PBEsol run on NaLiPd₆ (C2/m, No. 12) finished: E_f = -0.1 eV atom⁻¹
PBEsol run on Li₇BiO₆ (R3, No. 146) finished: stiffness matrix element C33 = 151.0 GPa, stiffness matrix element C44 = 61.25 GPa, Voigt-Reuss-Hill Poisson ratio ν_VRH = 0.245, longitudinal wave velocity of the polycrystalline aggregate = 5.965 km/s, speed of sound (shear waves, polycrystal) = 3.467 km/s, elastic Debye temperature θD = 534.9 K
rev-vdW-DF2 run on CoCuTe₃ (C2/m, No. 12), -2% (001) biaxial strain finished: density of states N(E) averaged over approximately EF ± 0.2 eV = 0.757 states/eV per atom, spin polarisation near the Fermi level = -18.28 %, largest local spin magnetic moment μ_spin = 0.456 μ_B, strain energy = 6.736 meV per atom, average in-plane stress (σxx + σyy)/2 (tensile > 0) = -2.538 GPa
EAM (force field) run on CoCu₃ (Cmmm, No. 65) finished: atomic volume = 12 Å3/atom
PBE run on Au₄Cu₂Pd₃Sb₃ (P3m1, No. 156) finished: theoretical density = 10.51 g/cm3, average nearest-neighbor distance = 2.634 Å, a-axis length = 4.285 Å, cell parameter along the c axis = 15.89 Å, avg. 1NN shell distance (Sb site) = 2.803 Å
PBE run on Sr₃NbTi₂O₉ (P4/mmm, No. 123), -1.5% (001) biaxial strain finished: out-of-plane strain normal to (001) = 0.930 %
PBEsol run on FeTaO₄ (iron orthotantalate) (C2/m, No. 12) finished: largest local spin magnetic moment μ_spin = 3.968 μ_B, energy relative to the P21/c phase = -24.75 meV per atom; vs measured: FeTaO4 (P42/mnm): ordered moment 2.96 μB (for Fe, 77 K)
SevenNet-l3i5+D3(BJ) (machine-learned potential) run on 2H-stannic sulfide finished: E_f = -0.5 eV atom⁻¹; vs measured: formation enthalpy -154 kJ/mol (298 K)
PBEsol+D3(BJ) run on LuGaSn (Imma), at 1.5 GPa finished: density of states N(E) averaged over approximately EF ± 0.2 eV = 0.508 states/eV per atom
PBEsol run on Zr₃CN (R3̄, No. 148) finished: a-axis length = 5.655 Å, cell parameter along the c axis = 15.81 Å, theoretical density = 6.820 g/cm3, average nearest-neighbor distance = 2.269 Å
PBEsol run on HfTi₃O₈ (C2/m, No. 12), under +1.5% shear between [100] and [010] (remark: doubtful) finished: conduction-band effective mass = 0.91 m0
optB88-vdW run on MoReTe₄ (Cm, No. 8) (remark: doubtful: it relaxed to a cell whose proportions differ from the given one's by over 8%) finished: density of states N(E) averaged over approximately EF ± 0.2 eV = 0.557 states/eV per atom
PBE run on YSc3GaN5 (R3m) finished: elastic Debye temperature θD = 648.3 K
RPBE run on Sc₂InN₃ (Immm, No. 71), +1.2% (001) biaxial strain finished: atomic volume = 13 Å3/atom
SevenNet-l3i5 (machine-learned potential) run on LuBiGa2O6 (P-3m1) finished: wavenumber of the lowest-lying optical phonon at the Brillouin zone centre (negative if imaginary) = 55.95 cm^-1
PBEsol run on KMnH3 (Pm-3m), spins alternating (001) planes finished: theoretical density = 2.804 g/cm3, average nearest-neighbor distance = 2.075 Å
HSE06@PBE run on SrGa2P2 (P63/mmc) finished: theoretical electronic band gap = 0.8 eV
PBE run on HfVRuN₃ (P3m1, No. 156), under 4.5 GPa (remark: doubtful: the cell's symmetry or starting geometry may have kept it from a lower structure) finished: atomic volume = 10 Å3/atom
PBE+D3(BJ) run on BiSbSe₂Te (R3m, No. 160) finished: incompressibility = 40 GPa; vs measured: BiSbSe2Te (alloy, R-3m): bulk modulus 46.5 GPa (high-pressure X-ray diffraction)
PBEsol run on TiV₃Co₄Si₄ (Pm, No. 6) finished: atomic volume = 12 Å3/atom
r²SCAN run on Cd₃SeTe₂ (Imm2, No. 44) finished: conduction-band effective mass = 0.09 m0
PBEsol run on Ga₃V₃N₈ (Pm, No. 6), uniaxial strain ε = +3% along [001] finished: maximum first-shell bond length around gallium = 1.996 Å, mean transverse strain ε_trans = -0.945 %
LDA run on NaCl-type tin monotelluride finished: incompressibility = 49 GPa; vs measured: bulk modulus 37.8 GPa (isotropic average of measured elastic constants)
PET-OMat-S (machine-learned potential) run on LaYRh₆Al₄ (P6/mmm, No. 191) finished: atomic volume = 17 Å3/atom